Simulation summary

DFT-HSE06 predicts that SnTa2O6 in No. 60 has a computed minimum direct energy gap of 3.81 eV, a mass per unit volume of 7.97 g/cm^3 and an energy above the convex hull of competing phases of 75 meV atom⁻¹.
DFT-HSE06 predicts that gadolinium oxide (Gd2O3) in No. 62 has a computed minimum direct energy gap of 3.66 eV and a bandgap calculated with spin–orbit coupling (SOC) of 3.64 eV. In the lab, Gd2O3 (C2/m) shows an optical gap of 5.1 eV (roughly, at an unstated temperature, by electron energy-loss spectroscopy, on a thinned polycrystal). In the lab, Gd2O3 (cubic, Ia-3) shows a band gap of 5.4 eV.
DFT-HSE06 predicts that Si3B4O12 in No. 5 has a computed minimum direct energy gap of 8.26 eV.
DFT-HSE06 gives MgCdZnAs2 in No. 142 a computed minimum direct energy gap of 1.18 eV.
DFT-HSE06 predicts that CdZn3O4 in No. 115 has a computed minimum direct energy gap of 1.70 eV, a mass per unit volume of 5.99 g/cm^3 and an energy above the convex hull of competing phases of 32 meV atom⁻¹. In experiments on CdZn3O4 (alloy, P63mc), the band gap is 2.46 eV (film, near-band-edge luminescence).
DFT-HSE06 gives half-Heusler TaFeSb a computed minimum direct energy gap of 2.42 eV.
HSE06+D3 predicts that hafnium monosilicide (HfSi) in No. 216 has a computed minimum direct energy gap of 0.46 eV, a bandgap calculated with spin–orbit coupling (SOC) of 0.36 eV, a mass per unit volume of 6.36 g/cm^3 and an energy above the convex hull of competing phases of 1657 meV atom⁻¹. As measured, HfSi (Pnma) has a density of 10.28 g/cm³ (X-ray).
DFT-HSE06 gives CuAu2NbTe4 in No. 111 a computed minimum direct energy gap of 1.72 eV.
DFT-HSE06 gives TlGaO2 in No. 46 a computed minimum direct energy gap of 3.27 eV.
DFT-HSE06 gives CuBS2 in No. 161 a computed minimum direct energy gap of 2.34 eV. In the lab, CuBS2 (I-42d) shows an optical gap of 3.61 eV (at an unstated temperature, by diffuse reflectance, on a powder).
DFT-HSE06 gives Cd2InAsS2 in No. 31 a computed minimum direct energy gap of 0.88 eV, a bandgap calculated with spin–orbit coupling (SOC) of 0.86 eV, a mass per unit volume of 5.00 g/cm^3 and an energy above the convex hull of competing phases of 17 meV atom⁻¹.
DFT-HSE06 predicts that Ca2ZrTiO6 in No. 14 has a computed minimum direct energy gap of 4.58 eV and a bandgap calculated with spin–orbit coupling (SOC) of 4.57 eV.
DFT-HSE06 predicts that rhenium sulfide selenide (ReSeS) in No. 15 has a computed minimum direct energy gap of 1.88 eV. Experimentally, ReSeS (alloy, P-1) has an optical gap of 1.39 eV (exciton peak in optical absorption).
DFT-HSE06 gives PbGdFeTiO6 in No. 4 a computed minimum direct energy gap of 3.12 eV and a bandgap calculated with spin–orbit coupling (SOC) of 3.09 eV.
HSE06+D3 gives Ga16W2O24Se3S in Pm a computed minimum direct energy gap of 2.18 eV, a mass per unit volume of 6.66 g/cm^3 and an energy above the convex hull of competing phases of 39 meV atom⁻¹.
DFT-HSE06 gives Zr3O3N2 in No. 63 a computed minimum direct energy gap of 4.21 eV.
r²SCAN+rVV10 predicts that ScSnSe3 in R-3 has a computed minimum direct energy gap of 1.18 eV.
DFT-HSE06 predicts that CsAl(CN2)2 in Fdd2 has a computed minimum direct energy gap of 5.13 eV.
r²SCANh predicts that Ga2Te in P41212 has a computed minimum direct energy gap of 1.15 eV and a mass per unit volume of 5.04 g/cm^3.
DFT-HSE06 gives NaGaTe3 in No. 62 a computed minimum direct energy gap of 1.77 eV.
r²SCANh predicts that zinc tungstate (ZnWO4) in No. 12 has a computed minimum direct energy gap of 4.06 eV, a bandgap calculated with spin–orbit coupling (SOC) of 3.54 eV, a mass per unit volume of 6.81 g/cm^3 and an energy above the convex hull of competing phases of 30 meV atom⁻¹. Experimentally, ZnWO4 (sanmartinite (wolframite type), P2/c) has a density of 7.872 g/cm³ (298 K, X-ray density, X-ray diffraction).
r²SCANh predicts that BaSrZn4P4 in No. 164 has a computed minimum direct energy gap of 1.55 eV, a mass per unit volume of 4.76 g/cm^3 and an energy above the convex hull of competing phases of 21 meV atom⁻¹.
DFT-HSE06 predicts that HgZnGeTe4 in No. 82 has a computed minimum direct energy gap of 0.96 eV.
DFT-HSE06 predicts that Ba3Al6Ge2O16 in C2 has a computed minimum direct energy gap of 5.83 eV and a bandgap calculated with spin–orbit coupling (SOC) of 5.75 eV.
DFT-HSE06 predicts that CdZnSb2 in P21/c has a computed minimum direct energy gap of 0.62 eV.
B3LYP gives Ag2AlBO4 in No. 82 a computed minimum direct energy gap of 3.20 eV, a bandgap calculated with spin–orbit coupling (SOC) of 2.78 eV, a mass per unit volume of 5.88 g/cm^3 and an energy above the convex hull of competing phases of 93 meV atom⁻¹.
DFT-HSE06 gives Cs2WO3(TeO3) in No. 198 a computed minimum direct energy gap of 4.96 eV, a bandgap calculated with spin–orbit coupling (SOC) of 4.64 eV, a mass per unit volume of 5.88 g/cm^3 and an energy above the convex hull of competing phases of 90 meV atom⁻¹.
r²SCAN+rVV10 predicts that NaInSb2 in No. 113 has a computed minimum direct energy gap of 1.13 eV.
HSE06+D3 gives LiBTe2 in No. 122 a computed minimum direct energy gap of 1.58 eV, a bandgap calculated with spin–orbit coupling (SOC) of 1.43 eV, a mass per unit volume of 5.20 g/cm^3 and an energy above the convex hull of competing phases of 171 meV atom⁻¹.
DFT-HSE06 predicts that KSi3As3 in No. 31 has a computed minimum direct energy gap of 1.50 eV.
DFT-HSE06 gives TlAsSe2 in No. 9 a computed minimum direct energy gap of 1.24 eV.
DFT-HSE06 gives actinium oxide (Ac2O3) in No. 63 a computed minimum direct energy gap of 4.89 eV.